Simulation summary

| crystal | space group | case | experiment | theory | remark | result |
|---|---|---|---|---|---|---|
| Nd3Cu3Sb4 | I-43d | - | - | DFT-r2SCAN | - | shear modulus 53 GPa; Young's modulus 129 GPa |
| Ba5Ge2N6 | C2/c, monoclinic | neutral Ba vacancy | - | r²SCAN+rVV10 | - | change of the net moment by a vacancy 0.00 μB |
| C3NbTa2 | Cmcm, orthorhombic | - | - | DFT-r2SCAN | - | density 12.21 g/cm³; energy above competing phases 2 meV/atom; cohesive energy 8.22 eV/atom; states at Fermi level 0.17 per eV per atom |
| W3Cu2SiC | Fd-3m | (111) surface, slab: large | - | DFT-r2SCAN | - | adsorption energy of N by r2SCAN -1.93 eV; adsorption energy of O by r2SCAN -1.97 eV; adsorption energy of N less that of O by r2SCAN 0.04 eV |
| Cu17Mg7O24 | Pmm2, orthorhombic | - | - | r²SCAN+U | - | magnetic moment 0.0 μB per atom |
| β1-NiZn | P4/mmm | (101) surface, slab: large | - | DFT-r2SCAN | - | adsorption energy of C by r2SCAN 2.82 eV; adsorption energy of O by r2SCAN 0.25 eV; adsorption energy of C less that of O by r2SCAN 2.57 eV |
| Ca3TeO6 | Ia-3 | - | - | DFT-r2SCAN | - | density 4.09 g/cm³; energy above competing phases 97 meV/atom; cohesive energy 5.08 eV/atom |
| MoNbSi | P-62m, hexagonal | - | - | DFT-r2SCAN | - | density 7.81 g/cm³; energy above competing phases -29 meV/atom; cohesive energy 6.16 eV/atom; states at Fermi level 0.37 per eV per atom |
| Cs4N8Ta3V | P-4, tetragonal | (201) surface | - | DFT-r2SCAN | may be polar | surface energy 1.4 J/m² |
| GeS2Sc3 | P6322, hexagonal | - | - | DFT-PBEsol | - | volume 18 Å³ per atom |
| LaNbO4 | Cmc21 | (100) surface | - | DFT-r2SCAN | - | surface energy 1.0 J/m² |
| CuGa2LiO4 | Pc, monoclinic | no spin | - | DFT-HSE06 | - | computed band gap 1.6 eV |
| BCuIr | Fdd2, orthorhombic | - | - | DFT-r2SCAN | - | bulk modulus 202 GPa |
| Ag2HfO3 | P63/mcm, hexagonal | - | - | DFT-HSE06 | - | computed band gap 2.6 eV |
| Ni6Sn5Zr5 | I-4m2, tetragonal | - | - | DFT-r2SCAN | - | density 8.01 g/cm³; energy above competing phases 41 meV/atom; cohesive energy 5.21 eV/atom; states at Fermi level 0.28 per eV per atom |
| Al2B4Sc | R-3m, rhombohedral | - | - | DFT-r2SCAN | - | shear modulus 129 GPa; Young's modulus 308 GPa |
| HNa2NdO4Si | I4/mcm, tetragonal | - | - | DFT-r2SCAN | - | density 4.48 g/cm³; energy above competing phases 31 meV/atom |
| Co16Mn7ReSi8 | Fm-3m, cubic | - | - | DFT-r2SCAN | - | volume 11 Å³ per atom |
| GaOsW2 | P4/nmm, tetragonal | - | - | DFT-r2SCAN | - | shear modulus 118 GPa; Young's modulus 309 GPa |
| ordered Na0.5Li1.5CdIn2S5 | P21, monoclinic | (10-1) surface | - | r²SCAN+rVV10 | - | surface energy 0.6 J/m² |
| B2Be3N2O3 | R3m, rhombohedral | (11-20) surface | - | DFT-r2SCAN | - | ionization energy 5.2 eV |
| Bi2C4KSe | P2/m, monoclinic | - | - | r²SCAN+rVV10 | - | volume 21 Å³ per atom |
| Sb16Te3 | R-3m, rhombohedral | - | - | r²SCAN+D4 | - | bulk modulus 37 GPa |
| Na23Sb7S32 | C2 | - | - | DFT-r2SCAN | - | density 2.66 g/cm³; energy above competing phases 19 meV/atom; cohesive energy 3.11 eV/atom |
| FKO3Te | P21/c, monoclinic | - | - | derived from HSE06, and from the study of self-trapping (r²SCAN+rVV10, with the carrier's self-interaction removed), with any spin-orbit correction | - | computed band gap, with any spin-orbit shift, less the depth of the self-trapped hole's level 1.76 eV |
| Os3WYZr | P63mc, hexagonal | - | - | DFT-r2SCAN | - | volume 18 Å³ per atom |
| CoFe3Ga | Cm, monoclinic | - | - | DFT-r2SCAN | - | bulk modulus 165 GPa |
| HT-LCO | - | - | density = 5.1 g/cm³ (layered, theoretical density) | DFT-r2SCAN | - | density 5.11 g/cm³; energy above competing phases -60 meV/atom; cohesive energy 4.73 eV/atom |
| WSbAsSe2 | Pca21 | - | - | DD-r²SCANH with spin-orbit coupling | - | computed band gap 0.9 eV |
| CdTe (cadmium telluride) | - | - | hole mass = 0.72 mₑ (of the heavy hole) | r²SCAN+rVV10, averaged at 300 K | - | mean hole mass 0.57 mₑ |
| Ba2FeTaO6 (barium iron tantalate) | P4/mmm, tetragonal | - | - | r²SCAN+U | - | bulk modulus 162 GPa |
| As4Cs2Sb2Te | P-1, triclinic | - | - | r²SCAN+rVV10 | - | bulk modulus 12 GPa |